HSE gives the (100) surface of PbCdSnTe3 (space group Imm2) (4.4 Å film) an ionization potential (IP) of 4.81 eV.

LDA+U gives rhombohedral perovskite LaCuO3 an atomic volume of 10.9 Å³ per atom. Experimentally, it has a volume of 11.54 Å³/atom (diffraction).

r²SCAN+SOC gives the V_Ta (q = 0) defect (next to 1 Ta and 7 W) in Ta3W13 (space group Amm2) (32-atom cell) a D(E) averaged from about 0.4 eV below to about 0.4 eV above EF of 0.444 states/eV per atom.

DFT-LDA gives the (100) surface of TaNbSn (space group I4mm) (7.0 Å film) a D(E) averaged from about 0.2 eV below to about 0.2 eV above EF of 1.006 states/eV per atom.

PET-OMAD-S (machine-learned potential) gives the (11-20) surface of In2O3 (space group R-3) (8.3 Å film) a surface energy γ of 1.18 J m⁻².

HSE gives the Bi_Te defect (next to 3 Au, 1 Sb and 2 Sn) in AuSnSbTe3 (space group P2_1/m) (1 in 12) a substitution energy E_sub of 0.68 eV.

PET-MAD-S 1.6 (machine-learned potential) predicts that the V_In (q = 0) defect (site 1 of 3) in In3Ga2Al2As7 (space group P1) (28-atom cell, from the pure elements) has an energy of formation of 3.72 eV.

r²SCAN predicts that the V_Cd (q = 0) defect in Cs4CdZnPb2 (space group C2/m) (32-atom cell, from the pure elements) has an energy of formation of 1.12 eV.